According to AM05, CuCsClBr (Cmcm) has a volume of 30.4 Å³/atom.
According to HSEsol, NiBa₃O₄ (R-3c) (under uniaxial strain of -1.2% in the [11-20] direction) has a volume of 17.7 Å³/atom.
According to BEEF-vdW, Al3Ni2 (Immm) has a volume of 13.5 Å³/atom.
According to r2SCAN+D3(BJ), PbFCl-type LaSeF has a volume of 20.4 Å³/atom.
At the LDA level, Zn2Cd3S3Se2 (R3m) shows a volume of 23.4 Å³/atom.
At the MACE-MPA-0 (machine-learned potential) level, Rh₄Zr₄ZnMg₃ (I4mm) shows a volume of 17.8 Å³/atom.
According to r2SCANh, Zn₄PbSeTe₄ (R3m) has a volume of 30.2 Å³/atom.
According to HSE06, Ta2W (P4/nmm) has a volume of 17.3 Å³/atom.
According to r2SCAN+D3(BJ)+SOC, pyrochlore Ti₂Lu₂O₇ has a volume of 11.3 Å³/atom.
Experiment gives Ga2SrO4 (P21/c) a volume of 14.42 Å³/atom (diffraction). According to r2SCAN, Ga₂SrO₄ (P2₁) has a volume of 14.5 Å³/atom.
According to PET-MAD-S 1.6+D3(BJ) (machine-learned potential), AgSbS (C2/m) (pressurized to 4.5 GPa) has a volume of 21.4 Å³/atom.
At the r2SCAN level, Al₅Rh₃ (Fmm2) shows a volume of 14.2 Å³/atom.